Simulation summary

stannite Cu2CdGeSe4 [I-42m], -0.8% uniaxial strain along [100] / PET-OMat-S+D3(BJ) (machine-learned potential) (remark: without LO-TO splitting) / ω_max(Γ) 267 cm-1; vs lab value: unstrained Cu2CdGeSe4 (Pmn21): highest zone-centre phonon 277 cm⁻¹ (powder, 295 K, micro-Raman)
thortveitite (Sc2Si2O7) [C2/m], +1.2% biaxial strain in the (001) plane / DFT-r2SCAN / mean atomic volume 11.6 Å^3/atom; vs lab value: unstrained Sc2Si2O7 (C2/m): volume 11.47 Å³/atom (diffraction)
hafnium titanium indium boride HfTi2InB [#123] / AM05 / mean atomic volume 16.8 Å^3/atom
scandium gallium aluminum nitride ScGaAl2N4 [#8] / DFT-PBEsol / heat of formation -1.27 eV per atom
ordered Sr0.75Ca0.25Se2 [#3], uniaxial strain ∥ [001]: +1.6% / DFT-HSE06 / first-shell Se bond distance (max.) 2.413 Å / mean ε_trans -0.687 %
La2AuZnAg2 [Cm] / HSE03 / theoretical electronic band gap 0.00 eV
Zr2InAl [I-4m2] / WC / mean atomic volume 20.5 Å^3/atom
Nb3CrC4 [Pm-3m] / HISS (remark: doubtful) / alloy formation enthalpy from the Fm-3m parent compounds NbC and CrC -49.92 meV per atom
intermetallic Sc2HfIr2 [#164], uniaxial strain ∥ [11-20]: +2.25% / vdW-DF3-opt2 / mean atomic volume 19.6 Å^3/atom
CaY2InN [P4/mmm] / SevenNet-0 (machine-learned potential) / C44 31.31 GPa / νH 0.279 / longitudinal sound speed in the polycrystalline material 4.712 km/s / polycrystalline transverse sound velocity 2.611 km/s / Debye temperature from elastic wave velocities 304.6 K
monocalcium aluminate [#227] / DFT (LDA) / theoretical electronic band gap 4.13 eV
hafnium tantalum tungsten silicide Hf4TaW3Si4 [#121], ε_biax = -2.25% in the (001) plane / DFT-PBEsol (remark: without LO-TO splitting) / ω_max(Γ) 390 cm-1
InB4PSb4 [#82] / BEEF-vdW / heat of formation 0.37 eV per atom
Ta2Sn2S7Se [#156] / DFT-r2SCAN / N(E) within ~0.4 eV of EF 0.303 states/eV per atom
lanthanum nickel phosphide LaNi2P2 [#139], at 2.5 gigapascals / DFT-r2SCAN / resistivity ρ at 300 K 26.9 μΩ·cm; vs lab value: LaNi2P2 (I4/mmm) at ambient pressure: resistivity 152 μΩ cm (polycrystal, 300 K, four-probe ac)
Zr3Ru3Ir3Al2In [Imm2] / DFT-r2SCAN / heat of formation -0.87 eV per atom
ordered Sr0.5Ba0.5O2 [#12] / DFT-PBEsol / mean atomic volume 14.8 Å^3/atom
lanthanum zirconium cobalt silicide LaZrCo2Si2 [#164], ε_biax = -1% in the (0001) plane / DFT-r2SCAN / lattice parameter along the a axis 4.107 Å / cell length c 7.185 Å / density ρ 6.396 g cm⁻³ / mean NN distance 2.566 Å / smallest first-neighbour distance of zirconium 2.613 Å / first-shell Zr bond distance (max.) 2.804 Å
2H-ScCuO2 [#194] / DFT-r2SCAN / mean atomic volume 12.8 Å^3/atom; vs lab value: volume 12.79 Å³/atom (300 K, diffraction)
infinite-layer CaCuO2, uniaxial strain ∥ [110]: -0.75% / DFT-HSE06 (remark: without LO-TO splitting) / ω_max(Γ) 608 cm-1; vs lab value: CaCuO2 (infinite-layer, P4/mmm): highest zone-centre phonon 573 cm⁻¹ (film, 300 K, infrared reflectivity)
Y2ZrP3 [Fmmm] / DFT (LDA) / N(E) within ~0.4 eV of EF 0.289 states/eV per atom
KNaAsH [P3m1] / DFT-r2SCAN / lattice parameter along the a axis 5.085 Å / cell length c 4.409 Å / density ρ 2.321 g cm⁻³ / mean NN distance 2.260 Å / avg. NN distance (As) 1.543 Å
TeSePtS6 [#8] / HSE06+D3(BJ) / heat of formation -0.06 eV per atom
calcium zinc chloride CaZnCl4 [#88] / DFT-r2SCAN / mean atomic volume 23.4 Å^3/atom